Computed values

| Crystal | Symmetry | Case | Functional | Remark | Result | expt. |
|---|---|---|---|---|---|---|
| KYTi2O6 | Amm2 | - | PBE | - | mean electron mass 1.76 electron masses | - |
| Ni4AuCuSn2 | R-3m | - | MACE-MPA-0 (machine-learned potential) | - | energy of formation -0.12 eV per atom | - |
| GaO3Sc | Cm | - | PBEsol | - | energy of formation -2.70 eV per atom | - |
| PdPtS4 | P21/c | - | LAK | doubtful: it includes the strain energy of another functional's geometry | energy of formation -0.43 eV per atom | - |
| FePd | R-3m | - | PBE | - | net moment 1.61 μB per atom | Fe0.5Pd0.5 (alloy, Fm-3m): saturation moment per atom 1.604 μB |
| BeHgS2 | P63mc | - | LDA | - | energy of formation -0.55 eV per atom | - |
| ordered Hf0.5Ti0.5O2 | Pc | (010) in-plane biaxial strain of -1% | PBEsol | - | lattice constant a 4.792 Å; lattice constant b 5.322 Å; lattice constant c 4.927 Å; density 7.706 g/cm³; mean distance to the nearest neighbour 1.909 Å; shortest distance from Ti to its first shell of neighbours 1.828 Å | unstrained Hf0.5Ti0.5O2 (Pbcn): density 7.21 g/cm³ |
| NbO4Y | P2/c | - | AM05 | - | energy of formation -3.32 eV per atom | - |
| ordered W0.75Mo0.25Se2 | P-6m2 | - | LDA | - | hole mass (harmonic mean over directions) 0.943 m_e | - |
| As5Ga6P | P3m1 | - | PBEsol | without LO-TO splitting | top optical phonon 358 cm⁻¹ | - |
| AuSbSn8 | C222 | - | r2SCAN | - | longest distance from Au to its first shell of neighbours 2.952 Å | - |
| W2Se3Te | Cm | - | rVV10 | - | volume 22.7 Å³ per atom | - |
| GeSi3TaTi3 | Pm | - | rSCAN | doubtful: it includes the strain energy of another functional's geometry | energy of formation -0.43 eV per atom | - |
| CoIr2Si6 | Immm | - | PET-OMat-S (machine-learned potential) | without LO-TO splitting | top optical phonon 393 cm⁻¹ | - |
| AlBiO3 | R3m | - | HSE06@PBE | - | computed smallest direct gap 4.085 eV | - |
| C15 Ni2Sc | - | - | revPBE | - | density of states within about 0.2 eV of the Fermi level 0.773 states/eV per atom | - |
| MnO8Pb3V | R3m | - | PBEsol | - | largest spin moment on one atom 1.562 μB | - |
| HfO8Si2Sn | P2 | - | r2SCAN | - | mean electron mass 0.49 electron masses | - |
| kawazulite (Bi2SeTe2) | - | - | LDA | - | computed band gap 0.21 eV | band gap 0.3 eV |
| ordered InP0.5As0.5 | P-4m2 | (001) in-plane biaxial strain of +3% | PBE | - | lattice constant a 4.420 Å; lattice constant c 5.873 Å; density 4.855 g/cm³; mean distance to the nearest neighbour 2.639 Å; shortest distance from In to its first shell of neighbours 2.625 Å; longest distance from In to its first shell of neighbours 2.682 Å | - |
| NbS2 | - | atomically thin sheet | PBEsol | - | work function 6.10 eV | - |
| perovskite-type NbO3Rb | Amm2 | uniaxial strain ∥ [001]: +2.4%, transverse dimensions constant | r2SCAN | - | computed smallest direct gap 3.586 eV | - |
| CaO4W | I41/a | (001) in-plane biaxial strain of -3% | PBE | - | volume 13.1 Å³ per atom | unstrained CaO4W (I41/a): volume 13.02 Å³/atom (298 K, diffraction) |
| ZnSnO2 | P21/m | - | PBE+D3(BJ) | without LO-TO splitting | top optical phonon 570 cm⁻¹ | - |
| O6RuSr2Zr | I4/m | uniaxial strain ∥ [001]: -1% | MACE-MPA-0 (machine-learned potential) | - | energy relative to the unstrained cell 0.991 meV/atom; uniaxial stress, positive in tension -2.376 GPa | - |
| CN3Ta2Ti2 | Pmm2 | - | LDA | - | density of states within about 0.2 eV of the Fermi level 0.399 states/eV per atom | - |
| Cr2I2OS | Pmm2 | - | r²SCAN+rVV10 | - | energy of formation -1.14 eV per atom | - |
| Ag3Zn | Pm-3m | in the Pt3Zn lattice | PBEsol | without LO-TO splitting | top optical phonon 224 cm⁻¹ | - |
| Fe2MnNi4Pt | Pmm2 | - | PBEsol | not the ground state | density of states within about 0.2 eV of the Fermi level 0.984 states/eV per atom; spin polarisation near the Fermi level -33.03 %; largest spin moment on one atom 3.069 μB | - |
| WMo3Se2Te6 | P3m1 | +1.5% uniaxial strain along [1-100] | rev-vdW-DF2 | doubtful | mean electron mass 0.83 electron masses | - |
| CHf3N3V | I4mm | (001) in-plane biaxial strain of +0.5% | PET-OMat-S (machine-learned potential) | - | energy relative to the unstrained cell 0.972 meV/atom; mean in-plane stress, positive in tension 2.709 GPa | - |
| N3NbTi2 | Pmmn | - | rev-vdW-DF2 | - | density of states within about 0.4 eV of the Fermi level 0.441 states/eV per atom; energy relative to the Pmmm order -4.307 meV/atom | - |